With r2SCAN, we obtain for a neutral Ta vacancy (site 2 of 2) in HfTa2Nb3C6 (P3m1) (48-atom cell) an electronic DOS in a window of about ±0.4 eV centered on the Fermi energy of 0.290 states/eV per atom.

With PET-OMat-S (machine-learned potential), we obtain for Ni3Pt5Si4 (No. 121) a shear modulus (VRH average) of 45.45 GPa, a VRH Young's modulus of 126.0 GPa, a maximum phonon frequency at Γ (simulation cell) of 418.3 cm^-1, a Poisson's ratio (Hill) of 0.386, a longitudinal acoustic velocity (polycrystalline average) of 4.525 km s⁻¹ and a transverse sound velocity vt of the polycrystalline aggregate of 1.948 km s⁻¹.

Calculations on neutral Cu(Ag) in Ag2CuSe4Sn (No. 121) (32-atom supercell, elemental reference states) with PET-OMat-S (machine-learned potential) yield an energy of formation of -0.14 eV.

With r2SCAN, we obtain for La5NS4 (No. 139) a lattice parameter a of 4.109 Å, a cell parameter along the c axis of 28.81 Å, a mass per unit volume of 5.713 g cm⁻³, an average nearest-neighbor distance ⟨dNN⟩ of 2.768 Å and a shortest interatomic distance of 2.497 Å.

With HSE06, we obtain for At2Sn (No. 186) (remark: doubtful: it includes the strain energy of another functional's geometry) a ΔEf of -0.78 eV/atom.

Calculations on Cl5Cs2Tl (No. 107) with r2SCAN yield a hole effective mass (harmonic mean over directions) of 2.322 m_e.

Calculations on neutral O(i) in C4MoTi6V (No. 160) (24-atom supercell) with HSE06 yield an electronic DOS in a window of about ±0.4 eV centered on the Fermi energy of 0.489 states/eV per atom.

Calculations on MgZn2-type Ni2U with PBEsol yield a volume per atom of 13.7 Å³/atom. As measured, Ni2U (P63/mmc) has a volume of 14.69 Å³/atom (diffraction).

With HSE06, we obtain for neutral S(Cu) in CuMgS4Sn (No. 74) (28-atom supercell, elemental reference states) (remark: doubtful: it includes the strain energy of another functional's geometry) an energy of formation of 0.52 eV.

Calculations on neutral V(C) in CLiO2 (No. 14) (32-atom supercell) with HSE06 yield a theoretical widest gap in the density of states around EF of 4.411 eV and a theoretical HOMO-LUMO gap of 4.411 eV.

With r2SCAN-L, we obtain for I substituting for Br in Cs2OsCl5Br (I4mm) (1 in 4) (remark: doubtful: the cells may differ in a second way, such as a distortion that only some of them made, so their differences needn't come from the stated change) an electronic DOS in a window of about ±0.4 eV centered on the Fermi energy of 0.384 states/eV per atom and a spin polarisation of the electronic states near the Fermi level of -94.56 %.

Calculations on a (010)-oriented double perovskite O6Sr2TaY surface (film thickness 8.8 Å) with HSE06 yield a surface energy γ of 1.17 J/m2.

With OFR2, we obtain for Ga(Al) in Al2Hf2Pt (No. 127) (1 in every 16 substituted) an electronic DOS in a window of about ±0.4 eV centered on the Fermi energy of 0.399 states/eV per atom.

With r2SCAN+D3(BJ), we obtain for the (010) surface of Hg3STe2 (Cmc21) (7.7 Å film) a surface energy γ of 0.23 J/m2.

Calculations on N(O) (site 6 of 6) in I2MnO6 (No. 4) (4.17% N-doped) with HSE06 (remark: not the ground state) yield a theoretical HOMO-LUMO gap of 1.791 eV, a total spin moment per cell of 19 μ_B and a maximum local spin moment of 4.566 μ_B.

Calculations on a sheet of At3Sb (No. 148) (3 layers thick) with rVV10 yield a hole effective mass (harmonic mean over directions) of 1.732 m_e.